| Crystal | Symmetry | Case | Functional | Remark | Result | experiment |
|---|---|---|---|---|---|---|
| Cu₂NiO₅W | P4/nmm, No. 129 | - | r2SCAN+U | - | volume per atom 13.8 Å³ per atom | - |
| CoMnP₂ | Pmn2₁, No. 31 | - | DFT-r2SCAN | - | ΔEf -0.52 eV atom⁻¹ | - |
| OTa₃ | R3̄c, No. 167 | (101̄4) surface | DFT-r2SCAN | - | electron work function 3.75 eV | - |
| LiInSe2 | R-3m | - | r2SCAN+rVV10 | - | volume per atom 21.3 Å³ per atom | - |
| C₃Ge₃Sb₂ | P3̄m1, No. 164 | - | r2SCAN+rVV10 | - | volume per atom 22.3 Å³ per atom | - |
| CuO₃Os | R3̄c, No. 167 | - | r2SCAN+U | - | magnetization 0.00 T | - |
| MgMnTa2Se6 | R3 | - | r2SCAN+rVV10 | - | crystal density 6.89 g/cm^3; signed distance to the hull of all other phases (positive above) 154 meV per atom; cohesive energy (E_coh) 4.71 eV atom⁻¹ | - |
| AgHg₂InTe₄ | Pmn2₁, No. 31 | (110) surface | r2SCAN+rVV10 | - | γ_surf 0.24 J/m^2 | - |
| Ge₃W₄ | P4/nmm, No. 129 | - | DFT-r2SCAN | - | crystal density 14.79 g/cm^3; signed distance to the hull of all other phases (positive above) 96 meV per atom; cohesive energy (E_coh) 6.12 eV atom⁻¹; DOS(EF) 0.21 per eV per atom | - |
| O₄PtW | Cmmm, No. 65 | - | B3LYP | - | computed minimum direct energy gap 1.20 eV; crystal density 4.92 g/cm^3; signed distance to the hull of all other phases (positive above) 197 meV per atom | - |
| COs₆Ta₂ | Fm3̄m, No. 225 | - | DFT-r2SCAN | - | volume per atom 13.9 Å³ per atom | - |
| Ag3GaSnO5 | P-1 | - | r2SCAN+rVV10 | - | volume per atom 13.3 Å³ per atom | - |
| Ag₅AlS₄ | P2₁, No. 4 | - | r2SCAN+rVV10 | - | crystal density 5.93 g/cm^3; signed distance to the hull of all other phases (positive above) 70 meV per atom; cohesive energy (E_coh) 3.55 eV atom⁻¹ | - |
| ZrSi3 | Cmcm | - | DFT-r2SCAN | - | volume per atom 18.0 Å³ per atom | - |
| CGa₅ | P1̄, No. 2 | - | DFT-r2SCAN | - | crystal density 5.38 g/cm^3; signed distance to the hull of all other phases (positive above) 57 meV per atom; cohesive energy (E_coh) 3.58 eV atom⁻¹; DOS(EF) 0.14 per eV per atom | - |
| Rh₃SiTa | P2/m, No. 10 | - | DFT-r2SCAN | - | crystal density 12.20 g/cm^3; signed distance to the hull of all other phases (positive above) 68 meV per atom; cohesive energy (E_coh) 6.49 eV atom⁻¹; DOS(EF) 0.45 per eV per atom | - |
| CoHO₂ | Pmn2₁, No. 31 | (110) surface, spin-unpolarized | r2SCAN+rVV10 | - | γ_surf 1.81 J/m^2 | - |
| CrGa₂ScSe₆ | P2₁/c, No. 14 | - | r2SCAN+rVV10 | - | volume per atom 24.6 Å³ per atom | - |
| Ge₂N₅TiZr | P3m1, No. 156 | - | DFT-r2SCAN | - | volume per atom 11.6 Å³ per atom | - |
| AlTaO4 | I41md | - | DFT-r2SCAN | - | volume per atom 10.3 Å³ per atom | AlTaO4 (C2/m): volume 11.73 Å³/atom (diffraction) |
| AuTe₃Y₄ | Cmmm, No. 65 | - | r2SCAN+rVV10 | - | ΔEf -1.41 eV atom⁻¹ | - |
| BFMg₂N₂ | R3̄m, No. 166 | - | DD-r2SCANH | - | computed band gap 6.16 eV | - |
| F₆InSiTl | Cmme, No. 67 | - | r2SCAN+rVV10 | - | ΔEf -2.81 eV atom⁻¹ | - |
| TaSi | Pnma | - | DFT-r2SCAN | - | crystal density 10.79 g/cm^3; signed distance to the hull of all other phases (positive above) 319 meV per atom; cohesive energy (E_coh) 6.57 eV atom⁻¹; DOS(EF) 0.52 per eV per atom | - |
| Gd₄O₅ | Pbca, No. 61 | - | DFT-r2SCAN | - | ΔEf -3.40 eV atom⁻¹ | - |
| Al₂HfN₃ | P6₃/mmc, No. 194 | - | DFT-r2SCAN | - | total magnetic moment per atom 0.00 μ_B/atom | - |
| NiO₄W | Pc, No. 7 | - | r2SCAN+U+rVV10 | - | ΔEf -1.86 eV atom⁻¹ | NiO4W (P2/c): formation enthalpy -1128.4 kJ/mol (298 K) |
| Ga₃Ir₄Mn | R3̄m, No. 166 | - | DFT-r2SCAN | the magnetic order is undecided | total magnetic moment per atom 0.00 μ_B/atom | - |
| CaSnN2 | I-42d | - | DFT-HSE06 | - | computed band gap 2.31 eV | CaSnN2 (R-3m): band gap 2.3 eV (UV-vis diffuse reflectance) |
| In2HfO5 | P1 | - | DFT-r2SCAN | - | volume per atom 12.5 Å³ per atom | - |
| CrHfTe | P4/nmm, No. 129 | - | r2SCAN+rVV10 | - | max. atomic moment 3.46 μB; magnetization 0.00 T; absolute spin polarisation at the Fermi level 0.00 %; energy advantage of parallel spin alignment over the best alternative arrangement -404 meV per magnetic atom | - |
| IrO₃Ru | Pm, No. 6 | - | DFT-r2SCAN | - | volume per atom 11.0 Å³ per atom | - |